Compound & Space group & System & Functional & Remark & Mean atomic volume [Å^3/atom] & expt. \\
\hline
Ta$_{6}$O & C2/m & - & SevenNet-l3i5 (machine-learned potential) & - & 17 & - \\
AlGaN2 & P-3m1 & - & DFT-HSE06 & - & 9 & - \\
CuSnO$_{2}$ & Imma & - & rVV10 & not the ground state & 18 & - \\
P4SiSe8 & F-43m & - & SevenNet-0 (machine-learned potential) & - & 26 & - \\
Pd$_{3}$Al & Pm-3m & - & DFT-r2SCAN & - & 15 & - \\
Pb$_{3}$Cu$_{2}$Zn$_{2}$P$_{4}$ & P-3m1 & - & DFT-PBEsol & - & 19 & - \\
wurtzite-stannite Cu2CdGeS4 & Pmn21 & +1.6% uniaxial strain along [001] & DFT-r2SCAN & - & 20 & unstrained Cu2CdGeS4 (Pmn21): volume = 19.85 Å³/atom (diffraction) \\
CdMgCl2 & #166 & - & rVV10 & - & 28 & - \\